| Formula | Space group | Case | lab value | Method | Remark | Result |
|---|---|---|---|---|---|---|
| SrPd$_2$Bi$_2$ | P-1, No. 2 | neutral missing Pd atom (9-fold site), supercell of 30 atoms | - | DFT-r2SCAN | - | mean density of states in a window of roughly ±0.4 eV centred on E$_F$ 0.477 states/eV per atom |
| α-germanium selenide | - | Te replacing Ge, 1 of 16 replaced | - | r2SCAN+rVV10 | - | substitutional energy 1.40 eV |
| SrCaNiZn(11-20) surface | R3m, No. 160 | slab thickness = 8.3 Å | - | MACE-MPA-0 (machine-learned potential) | - | surface formation energy 0.59 J m-2 |
| ordered Cd$_{0.8}$Zn$_{0.2}$S$_{0.8}$Se$_{0.2}$ | R3m, No. 160 | - | - | DFT-PBEsol | - | K$_0$ 62 GPa |
| CdI2-type silicon disulfide | - | two-dimensional crystal, 3L | - | r2SCAN+D3(BJ) | - | CBM effective mass 0.27 m0 |
| In5As3S3 | Pm | Cd substituting for In (next to 4 As), 1 in 15 | - | DFT-r2SCAN | - | a-axis lattice constant 4.150 Å; unit cell dimension b 12.57 Å; lattice parameter c 6.031 Å; doped-site bond distance d$_{avg}$, averaged over the 4 nearest neighbours 2.614 Å; relative variation of the volume per atom -0.096 % |
| Sr$_2$PdCu$_4$Sb$_3$ | P-4m2, No. 115 | neutral Pd-on-Cu antisite (site 2 of 3), relative to the pure elements, supercell of 30 atoms | - | DFT-PBEsol | - | formation enthalpy -0.71 eV |
| RbCdIrCl$_6$ | P312, No. 149 | - | - | DFT (LDA) | - | computed energy gap 2.13 eV |
| VTe$_2$ (vanadium ditelluride) | R3m, No. 160 | two-dimensional crystal, 2L | VTe2 (P-3m1): work function = 4.7 eV (film, 1 layer, (001) face, 300 K, synchrotron photoemission) | DFT (LDA) | - | electron work function 5.23 eV |
| IrNi7GeSi7 | Pm | Zn substituting for Ni (site 7 of 7), 1 in 14 | - | optPBE-vdW | - | mean density of states in a window of roughly ±0.4 eV centred on E$_F$ 0.327 states/eV per atom |
| In2GaNSb2 | P3m1 | (11-20) surface, 6.2 Å film | - | r2SCAN+D3(BJ)+SOC | - | EA 4.46 eV |
| MoReS$_3$Te | Pmn2$_1$, No. 31 | - | - | vdW-DF-cx | doubtful: it includes the strain energy of another functional's geometry | ΔH$_f$ -0.59 eV/atom |
| Ti$_4$Nb$_4$Rh | I4/mmm, No. 139 | Ta replacing Nb, 1 of 12 replaced | - | DFT-HSE06 | - | substitutional energy 0.08 eV |
| Ta3GaC2 | P63/mmc | neutral Ta vacancy (3-fold site), 48-atom cell | - | DFT-HSE06 | - | mean density of states in a window of roughly ±0.4 eV centred on E$_F$ 0.191 states/eV per atom |
| SrNiSi2 | R3m | (11-20) surface, 5.8 Å film | - | mBEEF | - | mean density of states in a window of roughly ±0.2 eV centred on E$_F$ 0.439 states/eV per atom |
| FePt2Ni | P4/mmm | neutral Ni vacancy, 32-atom cell, from the pure elements | - | DFT-r2SCAN | - | formation enthalpy 1.38 eV |
| Pt$_7$Ag$_4$(001) surface | C2/m, No. 12 | slab thickness = 6.7 Å | - | DFT-PBEsol | - | surface formation energy 1.84 J m-2 |
| Ti$_3$Co$_2$Cu$_3$ | P-62m, No. 189 | Au replacing Cu, 1 of 9 replaced | - | r2SCAN+SOC | - | mean density of states in a window of roughly ±0.4 eV centred on E$_F$ 0.623 states/eV per atom |
| trirutile MgBi$_2$O$_6$ | - | Sb replacing Bi, 1 of 8 replaced | - | SOGGA11 | - | substitutional energy -1.89 eV |
| Pd$_4$Ni(001) surface | I4/mmm, No. 139 | slab thickness = 9.3 Å | - | DFT-PBEsol | doubtful: two programs disagree under PBEsol | net spin moment 0.39 μB/atom |
| Co (cobalt) | - | (0001) slab, approximately 15 Å thick, with Fe on the outermost Co sites | - | DFT-HSE06 | - | mean density of states in a window of roughly ±0.2 eV centred on E$_F$ 0.237 states/eV per atom; spin polarization around the Fermi energy -13.69 %; highest spin magnetic moment among all atomic sites 3.352 μB |
| orthorhombic lanthanum tantalate | - | In replacing Ta, 1 of 4 replaced | - | DFT-r2SCAN | - | total spin magnetic moment of the cell 2 μB; highest spin magnetic moment among all atomic sites 0.769 μB |
| ordered FeCo$_2$In$_{0.75}$Ga$_{0.25}$ | Pm-3m, No. 221 | - | - | DFT-PBEsol | - | V/N 12.3 Å³ per atom |
| K$_2$MgGeS$_4$(100) surface | C2, No. 5 | slab thickness = 3.5 Å | - | GW (G₀W₀@PBE) | - | computed energy gap 4.81 eV |
| Si2GeSn | Fmm2 | (100) surface, 12.1 Å film, hydrogen-capped | - | optB86b-vdW | - | EA 4.04 eV |
| Zr$_2$Ti$_4$MoN$_7$ | P-1, No. 2 | neutral missing N atom (next to 1 Mo, 4 Ti and 1 Zr), supercell of 42 atoms | - | DFT-PBEsol | doubtful: this method may have relaxed the cell to another structure than the given one | mean density of states in a window of roughly ±0.4 eV centred on E$_F$ 0.428 states/eV per atom |
| GdCuOSe(100) surface | P4/nmm, No. 129 | slab thickness = 3.9 Å | - | DFT-r2SCAN | doubtful: it includes the strain energy of another functional's geometry | surface formation energy 0.76 J m-2 |
| V$_3$WRu$_2$(010) surface | Cmmm, No. 65 | slab thickness = 19.1 Å | - | DFT-PBEsol | - | mean density of states in a window of roughly ±0.2 eV centred on E$_F$ 0.795 states/eV per atom |
| L12 Cu$_3$Al | - | - | - | vdW-DF3-opt2 | - | mean density of states in a window of roughly ±0.4 eV centred on E$_F$ 0.298 states/eV per atom |
| Mg$_3$MnN$_3$ | P-3, No. 147 | neutral Mg self-interstitial, supercell of 42 atoms | - | PBEsol+U | - | total spin magnetic moment of the cell 0.001 μB; highest spin magnetic moment among all atomic sites 2.407 μB |
| CsC2O2 | C2/m | B substituting for C, 1 in 16 | - | DFT-HSE06 | doubtful: it relaxed to a cell whose proportions differ from the given one's by over 8% | substitutional energy -0.16 eV |
| InGaS2 | Cm | sheet, 3 layers | - | r2SCAN+D3(BJ) | - | cleavage energy E$_{cl}$ 0.43 J m-2 |